Task: estimate the GGA-PBEsol result for Ga2O3 (R-3, No. 148) (+1.2% uniaxial deformation along [0001]).
Answer: a 5.025 Å, unit cell dimension c 14.07 Å, density 6.070 g/cc, nearest-neighbor distance averaged over all atoms 1.922 Å, min. O–1NN distance 1.902 Å and d_max from O to its first coordination shell 2.148 Å
Experimentally, unstrained Ga2O3 (α, R-3c) has a density of 6.4 g/cm³.

Q: What does GGA-PBEsol give for shandite-type Sn2Co3S2 (FM)?
A: The magnetization M is 0.14 μB/atom.
Measurements on Sn2Co3S2 (R-3m) find a saturation moment per atom of 0.1412 μB (single crystal, 50 K, saturation magnetisation from M-H loop).

Task: estimate the HSE03 result for a two-dimensional structure of ordered MoSe0.5S1.5 (in-plane ε_xx = ε_yy = +1.6%) (remark: doubtful).
Answer: ionisation energy 5.88 eV

Task: estimate the r²SCAN result for Cr2Nb2CN (P4mm, No. 99) (-4.5% [100] uniaxial strain, lateral dimensions fixed).
Answer: density of states N(E) averaged over approximately E_F ± 0.2 eV 0.345 states/eV per atom, strain energy 44.11 meV per atom and stress along the uniaxial loading direction (positive for tension) -29.47 GPa

Task: estimate the HSE06@PBE result for a two-dimensional structure of MgCl2.
Answer: computed band-gap energy 7.49 eV

Q: What does GGA-PBE give for wurtzite CdTe (P63mc, No. 186) (remark: doubtful)?
A: The total (electronic + ionic) dielectric constant is 12.5.
In the lab, CdTe (F-43m) shows a static permittivity of 10.36.

Task: estimate the GGA-PBEsol result for Pb2GeSe3 (P-3m1, No. 164) (remark: doubtful).
Answer: C44 54.26 GPa, ν_H 0.246, longitudinal sound speed in the polycrystalline material 3.671 km/s, shear sound speed (polycrystalline) 2.131 km/s and Debye temperature from elastic wave velocities 237.8 K

Q: What does GGA-PBE give for MnCo4Ni3 (P-4m2)?
A: The ΔH_f is 0.00 eV per atom.

Q: What does GGA-PBE give for MgHg3S3Se (Pm)?
A: The Hg-site bond length averaged over the 4 nearest neighbours is 2.620 Å.

Task: estimate the WC result for Ag (Fm-3m) (remark: doubtful).
Answer: density of states N(E) averaged over approximately E_F ± 0.2 eV 0.260 states/eV per atom

Task: estimate the PET-MAD-S 1.6 (machine-learned potential) result for cubic perovskite SnCsI3 (under biaxial strain of -2.4% in the (111) plane, other dimensions fixed).
Answer: strain energy 6.301 meV per atom and average in-plane stress (tensile positive) -0.925 GPa

Task: estimate the r²SCAN result for Mo3ZrCr4N8 (Cm, No. 8).
Answer: computed band-gap energy 0.00 eV

Q: What does GFN1-xTB (tight binding) give for simple cubic Ge?
A: The mean atomic volume is 19.8 Å^3/atom.
In the lab, Ge (Fd-3m) shows a volume of 22.64 Å³/atom (298 K, diffraction).

Q: What does B3LYP give for Ga2AlN3 (P3m1) (+3% uniaxial strain along [11-20], other dimensions held)?
A: The computed E_g^dir is 3.985 eV.
Experimentally, Ga2AlN3 (alloy, P63mc) has a band gap of 4.09 eV (film, photoluminescence peak).

Q: What does r²SCAN give for Nb4Co3O12F2 (R-3m, No. 166)?
A: The magnetization M is 0.14 μB/atom.

Task: estimate the PBE+U result for CrAgNaO3 (Fddd, No. 70).
Answer: a 6.177 Å, b lattice parameter 9.592 Å and unit cell dimension c 18.72 Å

Task: estimate the r²SCAN result for K2NiF4-type ZrSr2O4 (under biaxial strain of +2.4% in the (001) plane, other dimensions fixed).
Answer: hole effective mass (harmonic mean over directions) 1.560 m_e, strain energy 15.32 meV per atom and average in-plane stress (tensile positive) 6.466 GPa

Q: What does DFT-LDA give for V3In3N8 (Pm, No. 6) (remark: doubtful: it includes the strain energy of another functional's geometry)?
A: The ΔH_f is -0.70 eV per atom.

Task: estimate the PW91 result for ZrVSe4 (Pc) (+0.8% biaxial strain in the (001) plane).
Answer: density of states N(E) averaged over approximately E_F ± 0.4 eV 0.367 states/eV per atom, spin polarization around the Fermi energy 72.35 % and highest spin magnetic moment among all atomic sites 1.259 μ_B

Q: What does rigid-ion Morse (force field) give for ilmenite-type SnMgO3 (biaxial ε_∥ = -1.5%, (0001) plane)?
A: The strain energy is 5.594 meV per atom and the average in-plane stress (tensile positive) is -5.296 GPa.

Q: What does GGA-PBE give for a two-dimensional structure of CdI2?
A: The computed band-gap energy is 2.49 eV.

Q: What does GGA-PBEsol give for PtLaSi (I41md, No. 109)?
A: The density of states N(E) averaged over approximately E_F ± 0.2 eV is 0.662 states/eV per atom.

Q: What does DFT-LDA give for ordered GeS0.5Se0.5 (Pm, No. 6) (biaxial ε_∥ = +1%, (001) plane)?
A: The computed band-gap energy is 0.81 eV.
In the lab, unstrained GeS0.5Se0.5 (alloy, Pnma) shows a band gap of 1.28 eV (optical absorption).

Q: What does WC give for VNb2TaO10 (Pm, No. 6) (remark: doubtful: it includes the strain energy of another functional's geometry)?
A: The ΔH_f is -2.59 eV per atom.

Q: What does PET-MAD-S 1.6 (machine-learned potential) give for ScGa2AlN4 (P-42m)?
A: The mean atomic volume is 11.9 Å^3/atom.

Task: estimate the GGA-PBEsol result for ZnMgSiO4 (Imma, No. 74) (+2.4% uniaxial deformation along [001]).
Answer: d_max from O to its first coordination shell 1.678 Å and mean lateral strain ε_lat -0.697 %

Q: What does r²SCAN give for Cd2Cu2N (P4/mmm, No. 123) (pressure: 1.5 GPa)?
A: The density of states N(E) averaged over approximately E_F ± 0.2 eV is 0.351 states/eV per atom.

Task: estimate the rev-vdW-DF2 result for CuMgO2 (P4mm, No. 99).
Answer: density of states N(E) averaged over approximately E_F ± 0.2 eV 0.179 states/eV per atom and ⟨v_F⟩ 6.412 10⁵ m/s

Task: estimate the MACE-MPA-0 (machine-learned potential) result for Co5PdGeSi5 (Pmm2, No. 25).
Answer: ΔH_f -0.35 eV per atom

Q: What does r²SCAN give for rock-salt VC (under biaxial strain of +2% in the (001) plane, other dimensions fixed)?
A: The density of states N(E) averaged over approximately E_F ± 0.2 eV is 0.577 states/eV per atom, the ⟨v_F⟩ is 4.648 10⁵ m/s, the strain energy is 16.80 meV per atom and the average in-plane stress (tensile positive) is 14.37 GPa.

Q: What does SevenNet-0 (machine-learned potential) give for Fe6LiP4 (P-6m2, No. 187)?
A: The ΔH_f is -0.59 eV per atom.

Q: What does GGA-PBEsol give for AuPTe2O8 (P2, No. 3)?
A: The mean atomic volume is 15.4 Å^3/atom.